Calculated properties

With r2SCAN, we obtain for Ga2ZnSc8 in No. 12 a log moment slope with log volume of 2.29 and a hydrostatic bulk modulus of 64.8 GPa. Calculations on In2CuS4 in No. 82 with r2SCAN yield a log moment slope with log volume of 6.83 and a hydrostatic bulk modulus of 35.3 GPa. With r2SCAN, we obtain for Mg3Ce in No. 225 a log moment slope with log volume of 0.47 and a hydrostatic bulk modulus of 37.1 GPa. Calculations on Pt2NbTi5 in No. 115 with r2SCAN yield a log moment slope with log volume of 1.68 and a hydrostatic bulk modulus of 176 GPa. Calculations on Pt4Ti3Si4 in No. 71 with r2SCAN yield a log moment slope with log volume of 4.02 and a hydrostatic bulk modulus of 193 GPa. Calculations on La2CrPd3As4 in P-4m2 with r2SCAN yield a log moment slope with log volume of 0.35 and a hydrostatic bulk modulus of 107 GPa. In the lab, Co2EuAs2 (I4/mmm) shows a bulk modulus of 48 GPa (powder, synchrotron XRD in a diamond anvil cell). With r2SCAN, we obtain for Co2EuAs2 in No. 139 a log moment slope with log volume of 0.18 and a hydrostatic bulk modulus of 81.3 GPa. Calculations on Ni4MnMg in No. 216 with r2SCAN yield a log moment slope with log volume of 0.46 and a hydrostatic bulk modulus of 151 GPa. Calculations on Mn2YGeC in No. 63 with r2SCAN yield a log moment slope with log volume of 1.61 and a hydrostatic bulk modulus of 95.4 GPa. With r2SCAN, we obtain for Rh4MnSr2Sb3 in No. 115 a log moment slope with log volume of 0.35 and a hydrostatic bulk modulus of 104 GPa. Calculations on Ba4Nb3VO12 in Im-3m with r2SCAN+U yield a log moment slope with log volume of 1.56 and a hydrostatic bulk modulus of 158 GPa. With r2SCAN, we obtain for Ga2Nb2Sc in No. 127 a log moment slope with log volume of 1.51 and a hydrostatic bulk modulus of 139 GPa. Calculations on MoSrO3 in No. 12 with r2SCAN+U yield a log moment slope with log volume of 0.61 and a hydrostatic bulk modulus of 174 GPa. Calculations on RhCaO3 in No. 11 with r2SCAN yield a log moment slope with log volume of 0.04 and a hydrostatic bulk modulus of 156 GPa. Calculations on ScCu6O8 in No. 225 with r2SCAN yield a log moment slope with log volume of 0.46 and a hydrostatic bulk modulus of 152 GPa. With r2SCAN, we obtain for FeGe2 in No. 225 a log moment slope with log volume of 1.97 and a hydrostatic bulk modulus of 71.6 GPa.